| Formula | Symmetry | System | measured | Functional | Bulk modulus [GPa] |
|---|---|---|---|---|---|
| cesium rhodium sulfide CsRhS2 | No. 166 | - | - | DFT-PBEsol | 72 |
| Ag2CdBr2I2 | No. 1 | - | - | DFT-HSE06 | 11 |
| ordered MgBe2Se1.5Te1.5 | No. 156 | - | - | DFT-PBEsol | 56 |
| Cd2SnS3 | P-3m1 | - | - | MACE-MPA-0 (machine-learned potential) | 67 |
| zinc sulfide ZnS | No. 136 | - | ZnS (zincblende, F-43m): bulk modulus 76.9 GPa (experimental value quoted from literature) | DFT-PBEsol | 73 |
| Co-Pd-Pt compound CoPd3Pt3 | No. 160 | - | - | SevenNet-0 (machine-learned potential) | 179 |
| Al5GaAs5Se | P1 | - | - | PET-OMat-S (machine-learned potential) | 78 |
| Mg2Cd5S5Se2 | R3m | - | - | PET-OMAD-S (machine-learned potential) | 72 |
| W-Pt compound W3Pt | No. 223 | using the V3Pt cell parameters | - | DFT-PBEsol | 578 |
| ordered RbMg0.5Hg0.5F3 | No. 225 | - | - | DFT-r2SCAN | 69 |
| Lu-Pd compound LuPd3 | No. 221 | - | - | DFT-PBEsol | 158 |
| Mn6C | P-31m | - | - | DFT-PBEsol | 310 |